Simulation summary

compound & space group & system & method & remark & result & observed \\
\hline
FeCo2Pt & P4/mmm & - & r2SCAN-L & doubtful: it includes the strain energy of another functional's geometry & E_form -0.08 eV per atom & - \\
YRh2Al2 & I4/mmm & on the lattice of YCo2Al2 & PBEsol & - & D(E) averaged from about 0.2 eV below to about 0.2 eV above E_F 0.526 states/eV per atom; G_VRH 30.43 GPa; E_Hill 87.11 GPa; c11 241.0 GPa; c12 170.2 GPa; c13 210.5 GPa & - \\
Ga4Al3P2As5 & Imm2 & at 4 GPa & vdW-DF2 & - & computed direct band gap 1.560 eV & - \\
C4H20B4Cl2P2O6 & P-1 & - & HSE06+D3 & - & computed direct band gap 5.438 eV & - \\
Cd5Hg2STe6 & Cm & +1.2% biaxial strain in the (001) plane & r2SCAN & - & strain energy per atom 1.385 meV per atom; mean in-plane normal stress in the tension-positive convention 0.603 GPa & - \\
Nb2TaAl & P4/mmm & - & PBEsol & - & atomic volume 17.0 Å³ per atom & - \\
C2H6Cl5SeTa & Cmc2_1 & +2% biaxial strain in the (001) plane & LDA & - & computed band gap E_g 2.16 eV & - \\
BaSrCrSnO6 & F-43m & -3% biaxial strain in the (001) plane & PBEsol & - & D(E) averaged from about 0.2 eV below to about 0.2 eV above E_F 0.458 states/eV per atom; spin polarization around the Fermi energy 100 %; largest local magnetic moment (spin contribution) 1.866 μ_B; strain energy per atom 26.75 meV per atom; mean in-plane normal stress in the tension-positive convention -11.94 GPa & - \\
Co6PtGe4 & P3m1 & - & PBEsol & without LO-TO splitting & top zone-centre optical mode 322 cm-1 & - \\
FePd3Au & Cmcm & - & PBEsol & - & magnetic moment 0.81 μB per atom & - \\
LiIO3 & P63 & +2% uniaxial strain along [0001] & PBEsol & - & min. optical phonon freq. at Γ (imag. as negative) 105.5 cm-1; ε_∞ (isotropic average) 3.995; n_avg (long-wavelength limit, mean over directions) 1.999; refractive index difference n_e − n_o -0.126 & unstrained LiIO3 (P63): electronic permittivity 3.61 (in the basal plane, measured optical dielectric tensor), refractive index 1.86 (single crystal); unstrained LiIO3 (α, P63): size of the birefringence 0.1406 (single crystal, at 1060 nm) \\
hedenbergite (CaFeSi2O6) & - & no spin & LAK & doubtful: it includes the strain energy of another functional's geometry & ΔE relative to the FM-initialized calculation 1170 meV per Fe atom & - \\